{"formula": "zirconium tritelluride", "case": "neutral Te vacancy (V_Te) (next to 4 Zr) in a sheet, 32 atoms per supercell", "xc": "r²SCAN", "vertical distance between the top and bottom atoms [Å]": 6.851, "mean outward NN displacement Δr around the defect [Å]": 0.188, "displacement d_max of the most displaced host atom [Å]": 0.215}
{"formula": "tetragonal AgHg2AlS4", "sg": "I-42m, #121", "case": "(100) facet, 8.6-Å-thick slab", "xc": "PET-OMat-S (machine-learned potential)", "surface energy per unit area [J/m^2]": 0.28}
{"formula": "Hf6InN", "sg": "R-3", "case": "(11-20) surface, 12.6 Å film", "xc": "LDA", "WF [eV]": 3.84}
{"formula": "hexagonal Ga3P2As", "sg": "P6_3mc, #186", "case": "Cd incorporated on the Ga sublattice (Cd_Ga) (next to 1 As and 3 P), sublattice concentration 1/24", "xc": "r²SCAN", "unit cell dimension a [Å]": 3.898, "length of lattice vector c [Å]": 19.37, "mean distance between the dopant and its 4 nearest neighbours [Å]": 2.511, "change in average atomic volume [%]": 0.862}
{"formula": "CuBi3O6", "sg": "P2/m", "case": "(110) surface, 12.6 Å film", "xc": "HSE06", "average nearest-neighbour interatomic distance [Å]": 2.010, "slab thickness d between the centres of the outermost atoms [Å]": 10.77, "shortest interatomic distance [Å]": 1.799}
{"formula": "trigonal ScBi3Sb2Te9", "sg": "P3m1, #156", "case": "Pb incorporated on the Bi sublattice (Pb_Bi) (site 3 of 3), sublattice concentration 1/9", "xc": "r²SCAN+D3(BJ)", "unit cell dimension a [Å]": 4.294, "length of lattice vector c [Å]": 31.21, "mean distance between the dopant and its 6 nearest neighbours [Å]": 3.227, "change in average atomic volume [%]": -0.601}
{"formula": "triclinic Ti2PdS6", "sg": "P-1, #2", "case": "atomically thin sheet, 3-layer", "xc": "r²SCAN+D3(BJ)", "conduction band minimum below the vacuum level [eV]": 5.36}
{"formula": "monoclinic Mg2SbAsTe4Br2", "sg": "Cm, #8", "xc": "AM05", "reciprocal of the direction-averaged inverse hole effective mass [m₀]": 0.527, "mixing energy relative to MgSbTe2Br and MgAsTe2Br in the C2/m structure [meV atom⁻¹]": 1.866}
{"formula": "tetragonal ZrTi2Nb2N5", "sg": "I4mm, #107", "xc": "r²SCAN", "electronic DOS in a window of about ±0.4 eV centered on the Fermi energy [states/eV per atom]": 0.396}
{"formula": "Nb4GaGe", "sg": "P4/mcc", "case": "(101) surface, 4.0 Å film", "xc": "r²SCAN+SOC", "computed electronic band gap [eV]": 0.00}
{"formula": "trigonal Mg6IrBi2", "sg": "P31m, #157", "case": "Mn incorporated on the Ir sublattice (Mn_Ir), sublattice concentration 1/6", "xc": "r²SCAN", "substitutional energy [eV]": 1.77}
{"formula": "wurtzite zinc telluride", "sg": "P6_3mc, #186", "case": "P incorporated on the Zn sublattice (P_Zn), sublattice concentration 1/18", "xc": "r²SCAN", "unit cell dimension a [Å]": 4.325, "length of lattice vector c [Å]": 7.141, "mean distance between the dopant and its 4 nearest neighbours [Å]": 2.823, "change in average atomic volume [%]": 1.144}
{"formula": "monoclinic InGa3Al2As6", "sg": "Pm, #6", "xc": "HSE06", "computed largest energy gap near the Fermi level [eV]": 1.296, "computed energy of the lowest unoccupied state relative to the highest occupied state [eV]": 1.296}
{"formula": "MgMnAu2", "sg": "Fm-3m", "case": "(110) surface, 4.5 Å film", "xc": "r²SCAN", "surface energy per unit area [J/m^2]": 1.00}
{"formula": "full-Heusler Co2FeSi", "xc": "r²SCAN", "unit cell dimension a [Å]": 5.599, "experiment": "a = 5.64 Å (L2_1 Heusler, powder X-ray diffraction)"}
{"formula": "B6N3P2As", "sg": "P3m1", "case": "neutral N vacancy (site 3 of 3), 48-atom cell, from the pure elements", "xc": "HSE06", "remark": "doubtful: it includes the strain energy of another functional's geometry", "ΔE_f [eV]": 4.28}
{"formula": "rhombohedral Cr8Ru5", "sg": "R-3m, #166", "xc": "PBEsol", "remark": "without LO-TO splitting", "highest optical phonon frequency at Γ [cm⁻¹]": 404}
{"formula": "ZrS2Br2", "case": "neutral S vacancy (V_S) (site 1 of 2) in a sheet, 30 atoms per supercell", "xc": "HSE06", "computed largest energy gap near the Fermi level [eV]": 2.534, "computed energy of the lowest unoccupied state relative to the highest occupied state [eV]": 2.534}
{"formula": "orthorhombic Ag2CdGeSe2Te2", "sg": "Fmm2, #42", "case": "(110) facet, 6.1-Å-thick slab", "xc": "PBEsol", "ionization energy [eV]": 5.23}
{"formula": "LaFAt2", "sg": "R3m", "xc": "HSE06+D3", "computed smallest direct gap [eV]": 3.105}
{"formula": "tetragonal Y2SiS", "sg": "I4_1/amd, #141", "case": "(110) facet, 9.9-Å-thick slab", "xc": "PBEsol", "surface energy per unit area [J/m^2]": 1.48}
{"formula": "Ti2VGe2", "sg": "P4/mbm", "xc": "rev-vdW-DF2", "electronic DOS in a window of about ±0.2 eV centered on the Fermi energy [states/eV per atom]": 0.597}
{"formula": "orthorhombic CsHg2InSe4", "sg": "I222, #23", "case": "(001) facet, 13.8-Å-thick slab", "xc": "r²SCAN", "conduction band minimum below the vacuum level [eV]": 3.92}
{"formula": "chalcopyrite silver indium sulfide", "case": "Ir incorporated on the Ag sublattice (Ir_Ag), sublattice concentration 1/8", "xc": "HSE06", "remark": "doubtful", "net spin magnetisation per cell [μ_B]": 2, "maximum spin magnetic moment on a single atom [μ_B]": 1.264}